Simulation summary

PbAlO(BO3) in Pnma by PBE+D3 → bulk modulus 82 GPa
GdPdBi in F-43m by optB86b-vdW → bulk modulus 82 GPa
corundum (alumina) by r²SCAN+D3 → bulk modulus 261 GPa; vs observed: bulk modulus = 254 GPa
B2 YMg in Pm-3m by DFT (r2SCAN) → bulk modulus 45 GPa; vs observed: bulk modulus = 42 GPa (Voigt average from measured stiffnesses)
Na3Li(SO4)2·6H2O in R3c by revPBE+D3 → bulk modulus 31 GPa
Mg2Pb in Fm-3m by rev-vdW-DF2 → bulk modulus 36 GPa; vs observed: bulk modulus = 38.6 GPa
holmium orthovanadate in I41/amd by HSE06+D3 → bulk modulus 153 GPa; vs observed: bulk modulus = 143 GPa (powder, high-pressure X-ray diffraction in argon)
calcium stannate in Pnma by optB88-vdW → bulk modulus 150 GPa; vs observed: bulk modulus = 167.2 GPa (powder, ultrasonic interferometry)
Li2GeO3 in Cmc21 by DFT (PBE) → bulk modulus 68 GPa
rock-salt HfN in Fm-3m by r²SCAN+rVV10 → bulk modulus 289 GPa; vs observed: bulk modulus = 260 GPa
lanthanum hexaboride in Pm-3m by r²SCAN+D3 → bulk modulus 184 GPa; vs observed: bulk modulus = 170 GPa (200 K, from elastic constants)
manganese orthosilicate olivine by rVV10 → bulk modulus 76 GPa; vs observed: bulk modulus = 128.8 GPa (ultrasonic resonance)
Ta4AlC3 MAX phase by revTPSS → bulk modulus 252 GPa; vs observed: bulk modulus = 261 GPa (powder, anvil cell compression)
scheelite-type barium tungstate in I41/a by B3LYP → bulk modulus 56 GPa; vs observed: bulk modulus = 57 GPa
CsH2PO4 in P21/m by LAK, Reuss's bound, as under hydrostatic pressure → bulk modulus 24 GPa
YbAgGe in P-62m by vdW-DF2 → bulk modulus 45 GPa
cadmium antimonide in Pbca by DFT (PBEsol) → bulk modulus 48 GPa
B2 ruthenium aluminide in Pm-3m by PET-OMat, Reuss's bound at 300 K, on a structure that the potential relaxed and DFT didn't → bulk modulus 188 GPa; vs observed: bulk modulus = 208 GPa
CoP in Pnma by DFT (r2SCAN) → bulk modulus 206 GPa
DyVO4 in I41/amd by vdW-DF-cx → bulk modulus 141 GPa; vs observed: bulk modulus = 140 GPa (from the elastic constants)
manganese(II,III) oxide in I41/amd by r²SCAN+rVV10 → bulk modulus 149 GPa; vs observed: bulk modulus = 134 GPa (tetragonal spinel, powder, high-pressure XRD)
TiOCl in Pmmn by r²SCAN+D4 → bulk modulus 37 GPa; vs observed: bulk modulus = 31 GPa (orthorhombic layered oxyhalide, ambient-pressure phase, 300 K, synchrotron x-ray powder diffraction)
crednerite CuMnO2 by HSEsol, Reuss's bound, as under hydrostatic pressure → bulk modulus 118 GPa; vs observed: bulk modulus = 116 GPa (monoclinic distorted delafossite, powder, synchrotron XRD in diamond anvil cell)
1T-titanium diselenide by r²SCAN+D4 → bulk modulus 34 GPa
B2 cesium chloride by rVV10 → bulk modulus 22 GPa; vs observed: bulk modulus = 17.3 GPa (CsCl structure, 300 K)
Mg7Si4O14(OH)2 in C2 by PET-OMAD, Reuss's bound at 300 K, on a structure that the potential relaxed and DFT didn't → bulk modulus 129 GPa; vs observed: Mg1.75SiH0.5O4 (alloy, wadsleyite, Imma): bulk modulus = 153 GPa (single crystal, hydrous; K0' fixed at 4, single-crystal X-ray diffraction)
cobalt triphosphide skutterudite by PBE0 → bulk modulus 161 GPa; vs observed: bulk modulus = 152 GPa (skutterudite)
zircon erbium orthovanadate by vdW-DF3-opt2 → bulk modulus 145 GPa; vs observed: bulk modulus = 134 GPa (single crystal, single-crystal XRD in helium)
LiAlSi2O6 in C2/c by vdW-DF-cx → bulk modulus 139 GPa; vs observed: bulk modulus = 138.3 GPa (low-pressure clinopyroxene C2/c, single crystal, single-crystal X-ray diffraction compression)
baddeleyite (zirconia) by DFT (PBEsol) → bulk modulus 183 GPa; vs observed: bulk modulus = 187 GPa (single crystal, average of single-crystal elastic constants from Brillouin scattering)
rock-salt NaBr in Fm-3m by DFT (PBEsol) → bulk modulus 22 GPa; vs observed: bulk modulus = 19.9 GPa (298 K)
beryllium aluminate in Pnma by r²SCAN0 → bulk modulus 251 GPa; vs observed: bulk modulus = 240 GPa (single crystal, aggregate average of measured single-crystal elastic constants)